[DFT (LDA)] 2H-barium cobaltite: density of states within about 0.4 eV of the Fermi level = 0.467 states/eV per atom, spin polarisation near the Fermi level = -64.82 %, largest spin moment on one atom = 0.784 μB [experiment: ordered moment 0.53 μB (hexagonal, chains of face-sharing CoO6 octahedra, for Co, neutron powder diffraction)]
[DFT-PBE] B3 zinc(II) oxide, (1 1 0) surface, 6.5 Å thick film: surface energy = 0.86 J/m²
[DFT-PBE] ReW2 (space group Fmmm): volume = 15.7 Å³ per atom
[DFT-PBE] LiSbSe2 (space group P21/m), (0 1 0) surface, 11.5 Å thick film: mean distance to the nearest neighbour = 2.617 Å, distance between the film's outermost nuclei = 8.703 Å, shortest distance between two atoms = 2.535 Å
[DFT (LDA)] Cs6O2ICl (space group P-6m2): mean electron mass = 0.32 electron masses
[DFT-r2SCAN] Bi2Sb2SeTe5, neutral V_Te center (site 3 of 5) in a sheet, 20-atom simulation cell (remark: doubtful): work function = 4.67 eV
[SevenNet-0+D3(BJ) (machine-learned potential)] ordered MoS1.25Se0.75 (space group P3m1), neutral V_S center (site 4 of 5), relative to the pure elements, supercell of 36 atoms: defect formation energy = 3.16 eV
[DFT (LDA)] wurtzite cuprous chloride (space group P63mc): calculated smallest direct gap = 0.420 eV [experiment: CuCl (F-43m): band gap 3.3 eV (at the zone centre)]
[SevenNet-l3i5 (machine-learned potential)] HfZrTa4Nb6N12 (space group Cm): bulk modulus = 310 GPa
[rSCAN] ordered In0.5Ga0.5P (space group P3m1): volume = 22.9 Å³ per atom
[MACE-MPA-0 (machine-learned potential)] AlInO3 (space group Cc), (0 1 0) surface, 6.1 Å thick film: surface energy = 1.17 J/m²
[r2SCAN+D3(BJ)] KRb2Au3Sb2 (space group R-3m): energy of mixing from Rb3Au3Sb2 and K3Au3Sb2 in the R-3m structure = 20.01 meV/atom
[DFT-PBEsol] HfGeSi4N8 (space group Pm): density = 4.799 g/cm³, mean distance to the nearest neighbour = 1.763 Å, lattice constant a = 7.896 Å, lattice constant b = 3.012 Å, lattice constant c = 7.927 Å, β of the conventional cell = 119.2 °
[PBE+D3(BJ)] Sb2Te3 (space group R-3m), sheet, 3 layers: mean distance to the nearest neighbour = 3.023 Å, height between the outermost atoms = 27.39 Å, mean spacing of the layers = 10.01 Å
[MACE-MPA-0 (machine-learned potential)] In3Sc4GdO12 (space group P3m1): volume = 12.3 Å³ per atom
[PET-OMat-S (machine-learned potential)] Co2Rh (space group P-3m1), (10-10) surface, 4.5 Å thick film: surface energy = 2.28 J/m²
[DFT-PBEsol] MgCd2Zn2S5 (space group Cm), neutral Cd-on-Zn antisite (site 1 of 2), 30-atom cell, from the pure elements: defect formation energy = 0.27 eV
[PBE+D3(BJ)] chalcopyrite AgGaS2 (space group I-42d), (110) surface, 6.0 Å film: ionization potential = 6.03 eV
[DFT (LDA)] FeB-type titanium monosilicide: density of states within about 0.2 eV of the Fermi level = 0.291 states/eV per atom
[MEAM (force field)] Ni3Pt (space group C2/m), (1 1 0) surface, 8.8 Å thick film: surface energy = 2.24 J/m²
[MACE-MPA-0+D3(BJ) (machine-learned potential)] HfGeO4 (space group Cmmm): bulk modulus = 202 GPa [experiment: HfGeO4 (I41/a): bulk modulus 242 GPa]
[AM05] dibarium nitride (space group R-3m), (10-11) surface, 16.8 Å thick film: calculated band gap = 0.00 eV [experiment: bulk Ba2N (R-3m): band gap 0 eV (metallic, no gap)]
[DFT-PBE] CuAu-ordered GaSb0.5As0.5 (space group P-4m2), neutral V_Sb center, relative to the pure elements, supercell of 32 atoms: defect formation energy = 2.32 eV
[DFT-r2SCAN] tungsten disulphide (space group P63/mmc), two-dimensional structure, 2 ML: ionization potential = 5.43 eV [experiment: WS2 (R3m): ionisation energy 5.74 eV (film, 1 layer)]
[PET-OMat-S+D3(BJ) (machine-learned potential)] rhombohedral bismuth triselenide, two-dimensional structure, 1-layer: cleavage energy = 0.36 J/m²
[DFT-PBE] PtTiSiGe (space group Pmn21), (1 0 0) surface, 3.6 Å thick film: ionization potential = 4.07 eV
[DFT-PBE] AlGaIn2As4 (space group Pmm2), neutral V_Al center, 32-atom simulation cell: mean outward shift of the defect site's first shell of neighbours = -0.208 Å, largest shift of a host atom = 0.230 Å
[PBE+D3(BJ)] tetragonal stannous oxide: lattice constant a = 3.837 Å, lattice constant c = 4.741 Å [experiment: a = 3.81, c = 4.82 Å (B10 type)]
[DFT (LDA)] Mg2GeSiN4 (space group Pc): energy of formation = -1.33 eV per atom
[PET-MAD-S 1.6 (machine-learned potential)] MoNbS4 (space group P-6m2), neutral S_Nb center, relative to the pure elements, supercell of 24 atoms (remark: doubtful: it includes the strain energy of another functional's geometry): defect formation energy = 5.60 eV
[MACE-MPA-0 (machine-learned potential)] ScLuGe2O7 (space group C2): energy of formation = -2.77 eV per atom
[DFT-PBEsol] Hg2CdTe3 (space group Imm2), (0 1 0) surface, 6.9 Å thick film: electron affinity = 4.09 eV